Simulation summary

Formula & Space group & System & Theory & Remark & Calculated band gap [eV] & experimental value \\
\hline
AgCoO2 & R-3m & +0.75% uniaxial strain along [0001] & GGA-PBEsol & - & 0.22 & - \\
WS2 & - & freestanding sheet & GFN1-xTB (tight binding) & - & 2.16 & - \\
NbP & I4_1md, #109 & ε_biax = -2% in the (001) plane & HSE06 & - & 0.00 & unstrained NbP (non-centrosymmetric tetragonal, I41md): band gap 0 eV (metallic, no gap) \\
CsOs2O6 & Fd-3m, #227 & uniaxial strain ε = +2% along [001] & GGA-PBE & - & 0.00 & unstrained CsOs2O6 (β-pyrochlore, Fd-3m): band gap 0 eV (a metal, no gap) \\
SnSSe & C2/m, #12 & uniaxial strain ε = +1% along [010] & GW (G₀W₀@PBE) & - & 1.16 & SnSSe (alloy, P-3m1): band gap 1.59 eV (nanostructure, diffuse reflectance) \\
ScAlO3 & I4/mcm, #140 & P = 4 GPa & MS2 & - & 3.12 & - \\
Na3ScI6 & Fm-3m, #225 & - & HSE06 & - & 3.32 & - \\
ZrSSe & - & freestanding sheet & GGA-PBE & - & 0.89 & - \\
Ba2CuSe3 & P-6, #174 & - & SCAN & - & 0.00 & - \\
Rb2HgF4 & I4/mmm & at 1 GPa & r²SCAN & - & 2.29 & - \\
Sr2Mn2O5 & Pbam, #55 & ε_biax = +0.75% in the (010) plane & r²SCAN & not the ground state; doubtful: the gap is so narrow that the bands may be crossed or inverted & 0.05 & - \\
Ge3ZrO8 & I-42m, #121 & - & HSE06@PBE & - & 3.54 & - \\
VSnO4 & Cmmm, #65 & [100], [001] shear strain component = +1.2% & AM05 & - & 0.00 & - \\
Sr3Pb3Nb4S16 & C2/m, #12 & - & HSE06@PBE & - & 2.48 & - \\
HfSnS2Se2 & - & freestanding sheet, in-plane ε_xx = ε_yy = +6% & HSE06 & - & 0.47 & - \\
orthorhombic SrZrO3 & Pnma, #62 & uniaxial strain ε = -2% along [010] & PBE0@PBE & - & 6.44 & - \\